DFT results

We ran r2SCAN meta-GGA on tetragonal BaLu2O6Sr2 in No. 139 and found that its volume is 17.1 Å³ per atom.
We ran HSEsol on tetragonal NaO6Sn2Y in No. 123 (in the NaLaSn2O6 lattice) and found that its calculated smallest direct gap is 3.717 eV.
When rhombohedral AuBr6Cu in No. 148 ((0001) plane strained biaxially by -2%) is calculated with r2SCAN meta-GGA, the volume is 26.3 Å³ per atom.
When orthorhombic GeS4Zn3 in No. 25 is calculated with r²SCAN+rVV10, the mean electron effective mass is 0.54 electron masses.
When NCl in Fm-3m is calculated with rev-vdW-DF2, the formation energy is 2.14 eV per atom.
When ZrAl2 in P6222 is calculated with DFT (PBEsol), the density of states within about 0.2 eV of the Fermi level is 1.214 states/eV per atom.
We ran rVV10 on monoclinic C10H8As3O6Ta in No. 5 and found that its mean electron effective mass is 1.30 electron masses.
When rhombohedral Al2C2Mo5N in No. 166 (under 10 GPa pressure) is calculated with r2SCAN meta-GGA, the density of states within about 0.2 eV of the Fermi level is 0.868 states/eV per atom.
When unstrained Li6O6U (R-3m) is measured, a = 8.338, c = 7.352 Å (diffraction). When rhombohedral Li6O6U in No. 166 ((0001) plane strained biaxially by +1%) is calculated with r2SCAN meta-GGA, the lattice constant a is 8.451 Å, the lattice constant c is 7.315 Å, the density is 4.136 g/cm³, the mean distance to the nearest neighbour is 1.960 Å, the shortest distance from O to its first shell of neighbours is 1.948 Å and the longest distance from O to its first shell of neighbours is 2.097 Å.
When MnPt3Pd in Imm2 is calculated with DFT (PBEsol) (remark: not the ground state), the formation energy is -0.15 eV per atom.
We ran DFT (PBEsol) on tetragonal Pd6SbTa in No. 123 and found that its elastic constant C33 is 257.7 GPa, its elastic constant C44 is 60.84 GPa, its Poisson's ratio (Hill average) is 0.346, its longitudinal speed of sound in a polycrystal is 4.730 km/s, its transverse speed of sound in a polycrystal is 2.294 km/s and its elastic Debye temperature is 308.1 K.
When monoclinic O7PbTi3 in No. 11 (+1.5% [010] uniaxial strain) is calculated with B1WC, the calculated band gap is 3.25 eV.
We ran DFT (PBEsol) on tetragonal CoCu4Ni3 in No. 115 and found that its elastic constant C44 is 118.8 GPa, its Poisson's ratio (Hill average) is 0.327, its longitudinal speed of sound in a polycrystal is 5.661 km/s, its transverse speed of sound in a polycrystal is 2.871 km/s and its elastic Debye temperature is 433.2 K.
When wurtzite-derived Mg2N3P (+2.4% [010] uniaxial strain) is calculated with PET-OMAD-S (machine-learned potential), the energy relative to the unstrained cell is 3.695 meV/atom and the uniaxial stress, positive in tension is 4.619 GPa.
We ran DFT (PBEsol) on MgZrNi4 in F-43m and found that its volume is 13.0 Å³ per atom.
When monoclinic BiCa2O6Ta in No. 12 is calculated with WC (remark: doubtful: it includes the strain energy of another functional's geometry), the energy relative to the Amm2 structure is -131.8 meV/atom.
We ran PET-MAD-S 1.6 (machine-learned potential) on LiY2Cu2 in P4/mbm (at 4 GPa) and found that its volume is 20.0 Å³ per atom.
We ran DFT-LDA on Ti3HfC3 in Cmcm and found that its density of states within about 0.4 eV of the Fermi level is 0.415 states/eV per atom.
When hexagonal CoInNi2Sb in No. 187 is calculated with MACE-MPA-0 (machine-learned potential), the shear modulus (Hill average) is 54.37 GPa, the Young's modulus (Hill average) is 142.9 GPa, the elastic constant C11 is 212.3 GPa, the elastic constant C12 is 135.5 GPa, the elastic constant C13 is 60.61 GPa and the elastic constant C33 is 224.8 GPa.
When tetragonal AsPt2Sr in No. 122 is calculated with DFT-LDA, the density of states within about 0.2 eV of the Fermi level is 0.310 states/eV per atom.
When Ti2TaW6 in C2/m is calculated with HSE12, the density of states within about 0.2 eV of the Fermi level is 0.608 states/eV per atom.
When tetragonal AgAl3In4 in No. 123 is calculated with HSE06 hybrid DFT, the calculated band gap is 0.00 eV.
When HfNiGa in P-62m is calculated with PET-MAD-S 1.6 (machine-learned potential), the volume is 15.2 Å³ per atom.
When HgZn4S3Se2 in Imm2 is calculated with SCAN (remark: doubtful: it includes the strain energy of another functional's geometry), the formation energy is -0.72 eV per atom.